Calculated properties

Compound  Space group  Case  measured  Functional  Remark  Calculated bandgap [eV]
Zr4Pt4SnGeSi2  Pm  -1.2% uniaxial strain along [001]  -  HSE06 hybrid DFT  -  1.5
chromium thiochloride  No. 156  P = 6 GPa  -  HLE17  -  1.0
ordered In$_2$Al$_{0.5}$Ga$_{2.5}$As$_4$Bi  No. 5  applied [010]–[100] shear of +2.25%  -  B3LYP  doubtful: the k-mesh, or the interpolation on it, may be too coarse  0.3
ZnB2SiO6  R-3, no. 148  -  -  DD-r2SCANH  -  8.9
ZrCrSb (zirconium chromium antimonide)  No. 62  -  -  mBEEF  -  0.0
intermetallic LaPdInGa$_2$  No. 44  under biaxial strain of +1.5% in the (100) plane  -  DFT (PBEsol)  -  0.0
delafossite copper(I) gallium oxide  No. 166  applied [1$\bar{1}$00]–[0001] shear of +2.25%  unstrained CuGaO2 (R-3m): band gap = 2.55 eV (powder, optical absorption)  GW (G0W0@HSE06)  -  2.9
Sn$_4$HgS$_5$ (tin mercury sulfide)  No. 166  -  -  HSE06 hybrid DFT  -  0.3
intermetallic TaMoAuAl$_5$  No. 25  under biaxial strain of +1% in the (100) plane  -  r2SCAN+SOC  -  0.0
Hg4SSe2Te  P-4m2  -  -  HSE06 hybrid DFT  -  0.0
ordered W$_{0.75}$Mo$_{0.25}$O$_3$  No. 107  P = 12 GPa  -  evGW@r2SCAN  -  1.5
CuAgAl$_2$S$_3$Te  No. 1  P1 ordered phase, 50% dissimilar pairs  -  SCAN0  -  2.5
Sr3Ta2O8  R-3m  -  -  DFT-LDA  -  4.0
elemental chlorine  No. 64  P = 6 GPa  -  QSGW  -  6.0
NiZnGe6N6  Fm-3m  -  -  vdW-DF2  -  0.2
K$_2$Au$_2$TiTe$_4$ (potassium gold titanium telluride)  No. 21  -  -  HSE06 hybrid DFT  -  0.9
intermetallic VCr$_7$  No. 139  P = 6 GPa  -  HISS  -  0.0
niobium disulphide  No. 194  uniaxial strain ∥ [11$\bar{2}$0]: -3%, transverse dimensions constant  unstrained NbS2 (phase not stated): band gap = 0 eV (a metal, no gap)  r2SCAN+D3(BJ)  -  0.0
FePSe  No. 14  [001] axis strained uniaxially by -1.5%  -  HSE06 hybrid DFT  -  1.2
ordered Hg$_{0.5}$Mg$_{0.5}$Se$_{0.25}$Te$_{0.75}$  No. 156  -  -  HSE06 hybrid DFT  -  0.5
TiGeO$_4$  No. 14  -  -  HSEsol  -  3.1
Rb$_2$CdGe (rubidium cadmium germanide)  No. 63  with the lattice vectors of Rb$_2$CdPb  -  vdW-DF  -  0.0
SnTe  P63/mmc  on the lattice of PbTe  unstrained SnTe (rock-salt, Fm-3m): band gap = 0.3 eV (0 K, direct)  HSE06 hybrid DFT  -  0.0
ZrSeS  No. 164  -  ZrSeS (alloy, P-3m1): band gap = 1.32 eV (optical absorption)  B3PW91  -  1.3